ordered Ga0.5Al0.5P (space group R3m), at 4.5 GPa by DFT (r2SCAN) -> lattice constant a 3.804 Å, lattice constant c 18.63 Å, density 3.385 g/cm³, mean distance to the nearest neighbour 2.329 Å, shortest distance from Al to its first shell of neighbours 2.328 Å, longest distance from Al to its first shell of neighbours 2.331 Å
ReSn2S2Se4 (space group P3m1) by r²SCAN+rVV10 -> lowest optical phonon at the zone centre (negative if imaginary) 18.08 cm⁻¹
Zr3NbSi4 (space group Pm) by DFT-PBEsol -> density of states within about 0.2 eV of the Fermi level 0.406 states/eV per atom, shear modulus (Hill average) 102.0 GPa, Young's modulus (Hill average) 253.0 GPa, Poisson's ratio (Hill average) 0.240, longitudinal speed of sound in a polycrystal 7.078 km/s, transverse speed of sound in a polycrystal 4.139 km/s
Hf2V2CN2 (space group Imm2) by BEEF-vdW -> volume 11.9 Å³/atom
hcp Fe (space group P6_3/mmc) by vdW-DF-cx -> lowest optical phonon at the zone centre (negative if imaginary) 249.0 cm⁻¹
InAl4AsSb4 (space group R3m), on the lattice of GaAl4AsSb4 by r²SCAN+SOC -> calculated smallest direct gap 0.768 eV
BaCaZn2Sn2 (space group P-3m1) by r²SCAN+SOC -> density of states within about 0.2 eV of the Fermi level 0.149 states/eV per atom
half-Heusler ScAuSn, at 1.5 GPa by DFT-PBEsol -> volume 21.7 Å³/atom [observed: ScAuSn (F-43m) at ambient pressure: volume = 22.04 Å³/atom (diffraction)]